{"formula": "Al2NP", "sg": "P3m1, #156", "case": "(11-20) biaxial strain, ε = -0.8%", "xc": "PBEsol", "calculated band gap [eV]": 0.00}
{"formula": "fluorite-type LaH2", "xc": "HSE06", "formation energy [eV per atom]": -0.74, "measured": "formation enthalpy = -208 kJ/mol (298 K)"}
{"formula": "Li2TaBiO6", "sg": "R3", "case": "+1% biaxial strain in the (0001) plane", "xc": "PBEsol", "volume [Å³ per atom]": 11.2}
{"formula": "BaAuSn", "sg": "P-6m2, #187", "xc": "RPA@r2SCAN", "remark": "doubtful: it includes the strain energy of another functional's geometry", "formation energy [eV per atom]": -0.73}
{"formula": "ordered CdSe0.8Te0.2", "sg": "I4/m, #87", "xc": "r²SCAN", "density [g/cm³]": 6.949, "mean distance to the nearest neighbour [Å]": 2.792, "lattice constant a [Å]": 9.117, "lattice constant c [Å]": 5.782, "mean distance from Cd to its 6 nearest neighbours [Å]": 2.887}
{"formula": "Al6PAs2Sb3", "sg": "P3m1, #156", "case": "(0001) biaxial strain, ε = +1.5%", "xc": "PET-OMat-S (machine-learned potential)", "energy relative to the unstrained cell [meV/atom]": 4.623, "mean in-plane stress, positive in tension [GPa]": 1.833}
{"formula": "SnS2", "sg": "R-3m, #166", "xc": "r2SCAN+D3(BJ)", "energy relative to the octahedral (1T) structure [meV/atom]": 0.21}
{"formula": "B20 RuGe", "sg": "P213, #198", "case": "ε_[110] = +1%, uniaxial", "xc": "B3PW91", "remark": "doubtful", "calculated smallest direct gap [eV]": 1.047, "measured": "unstrained RuGe (B20 cubic, P213): band gap = 0.15 eV (ceramic, electrical resistivity)"}
{"formula": "Nb5Cu", "sg": "Cmmm, #65", "case": "in the V5Cu lattice", "xc": "r2SCAN+rVV10", "density of states within about 0.2 eV of the Fermi level [states/eV per atom]": 0.738}
{"formula": "Ag2HgBr2I2", "sg": "P1, #1", "case": "(010) biaxial strain, ε = +1.5%", "xc": "revM11", "calculated smallest direct gap [eV]": 6.688}
{"formula": "CdZn2Se3", "sg": "Imm2, #44", "xc": "Stillinger-Weber (force field)", "volume [Å³ per atom]": 24.3}
{"formula": "TiNi2P2", "sg": "P-3m1, #164", "xc": "PBEsol", "volume [Å³ per atom]": 13.0}
{"formula": "ScInO", "sg": "R-3m", "xc": "HISS", "volume [Å³ per atom]": 17.5}
{"formula": "Hg3Mg3Se5Te", "sg": "P3m1, #156", "xc": "PBEsol", "bulk modulus [GPa]": 47}
{"formula": "NaLiZnGeSe4", "sg": "Pc", "xc": "HSE06", "calculated band gap [eV]": 2.78}
{"formula": "SnGe3SeTe3", "sg": "Pm, #6", "xc": "r2SCAN+rVV10+SOC", "volume [Å³ per atom]": 28.3}